[DFT (LDA)] InSb-I: volume per atom = 34 Å^3/atom; vs experiment: volume 34.12 Å³/atom (diffraction)
[HSE06@PBE] ordered AlTe₀.₅Se₀.₅ (R3m, rhombohedral): calculated min. direct gap = 1.967 eV
[PET-OMat-S (machine-learned potential)] Ba2CeWS6 (P4/mmm): c44 = 18.96 GPa
[DFT-PBEsol] Cd₂EuPSb (P3m1, trigonal): volume per atom = 25 Å^3/atom
[MACE-MPA-0 (machine-learned potential)] CoKF₃ (P4/mmm, tetragonal), +1.6% [110] uniaxial strain: E_strain = 0.784 meV/atom, uniaxial stress σ (positive in tension) = 1.106 GPa
[DFT-PBE] Ta₂LiKO₆ (Pmm2, orthorhombic), -0.8% [010] uniaxial strain: lattice parameter a = 4.005 Å, cell parameter along the b axis = 7.938 Å, c lattice constant = 4.057 Å, calculated density = 6.488 g/cm^3, avg. NN distance rNN = 2.028 Å, minimum first-shell coordination distance d_min of Ta = 1.873 Å
[GFN1-xTB (tight binding)] Ga₃InN₃Sb (P3m1, trigonal), biaxially strained by -1.5% in the (0001) plane, cell otherwise fixed: E_strain = 5.068 meV/atom, mean in-plane stress σ∥ (positive = tensile) = -3.818 GPa
[DFT-PBEsol] Fe₂MnSi (Fm3̄m, cubic), +2% strain along the [111] axis, no transverse cell relaxation: avg. NN distance rNN = 2.395 Å, minimum first-shell coordination distance d_min of Si = 2.394 Å, distance from Si to its farthest first-shell neighbor = 2.444 Å
[DFT-r2SCAN] AuCu7O4 (P2/m): volume per atom = 13 Å^3/atom
[r2SCAN+rVV10] ordered RuGe₀.₅Si₀.₅ (P2₁, monoclinic) (remark: doubtful: the gap is so narrow that the bands may be inverted): mh* (harmonic average over directions) = 1.208 m_0
[LAK] ordered PtSi₀.₂₅Ge₀.₇₅ (Pm, monoclinic): DOS within ~0.2 eV of EF = 0.225 states/eV per atom
[B3LYP] Hf4S7Se (R3m): calculated min. direct gap = 1.729 eV